DFT results

When RhFe₂O₄ (space group No. 227) is calculated with PBE+U, the ΔHf is -1.24 eV atom⁻¹.
When ordered NaTa₀.₅Nb₀.₅O₃ (space group No. 123) (-3% isotropic strain within the (001) plane) is calculated with PET-OMat-S (machine-learned potential), the E_strained − E_unstrained is 36.35 meV per atom and the mean in-plane normal stress in the tension-positive convention is -16.35 GPa.
When ordered W₀.₇₅Mo₀.₂₅S₂ (space group No. 187) (-2.25% isotropic strain within the (0001) plane) is calculated with PBE+D3(BJ), the cell volume per atom is 16.8 Å^3/atom.
We ran GGA-PBE on NbV3O8 (space group Cmmm) (+2.25% shear strain between [001] and [100]) and found that its near-Fermi-level density of states (DOS, window half-width ≈ 0.4 eV) is 0.453 states/eV per atom, its spin polarization near the Fermi level is 92.52 %, its largest atomic spin magnetic moment is 1.352 Bohr magnetons, its E_strained − E_unstrained is 1.817 meV per atom and its τ_shear is 2.451 GPa.
When AlSc₂N₃ (space group No. 164) (+3% strain applied along the [11̄00] axis) is calculated with HSE, the theoretical lowest direct bandgap is 3.065 eV.
When Ti₂HfPb₃O₉ (space group No. 99) is calculated with HSE, the theoretical lowest direct bandgap is 3.870 eV.
We ran GGA-PBEsol on BeAu (space group No. 166) and found that its ΔHf is 0.03 eV atom⁻¹.
When AuCuO4 (space group Amm2) is calculated with PBE+D3(BJ), the near-Fermi-level density of states (DOS, window half-width ≈ 0.2 eV) is 0.636 states/eV per atom.
We ran HSE06@PBE on a sheet of WSeTe (εxx = +2.25%, other strain components zero, x ∥ shortest lattice vector) (remark: doubtful) and found that its conduction band minimum below the vacuum level is 3.60 eV.
When ordered Mg₀.₅Zn₀.₅S₅ (space group No. 12) (lattice parameters set to MgCdS₁₀ values) is calculated with PBE+D3(BJ), the theoretical energy gap is 0.64 eV.
We ran PBE+D3(BJ) on AgH₄SbO₄ (space group No. 10) (remark: doubtful) and found that its hole conductivity effective mass (directional harmonic mean) is 1.634 m_e.
We ran PET-OMAD-S (machine-learned potential) on ordered PbS₀.₂₅Se₀.₇₅ (space group No. 47) and found that its polycrystalline shear modulus in the Voigt-Reuss-Hill approximation is 22.79 GPa and its VRH Young's modulus is 59.16 GPa.
When MnFeCo2 (space group P4/mmm) is calculated with GGA-PBEsol, the mass density is 8.544 g cm⁻³, the average nearest-neighbor distance ⟨dNN⟩ is 2.435 angstrom, the a-axis length is 3.980 angstrom, the c is 2.806 angstrom and the mean bond length between the Mn site and its 8 nearest neighbours is 2.435 angstrom.
When Fe₄Ba₂P₃Br₃ (space group No. 38) (-3% strain applied along the [100] axis) is calculated with GGA-PBEsol, the total magnetic moment per atom is 0.81 μB per atom.
We ran PBE+D3(BJ) on Ca2BrI3 (space group P3m1) and found that its ΔHf is -2.03 eV atom⁻¹.
When PbCdLi₂ (space group No. 216) is calculated with GGA-PBEsol, the cell volume per atom is 20.2 Å^3/atom. In the lab, it shows a volume of 19.97 Å³/atom (diffraction).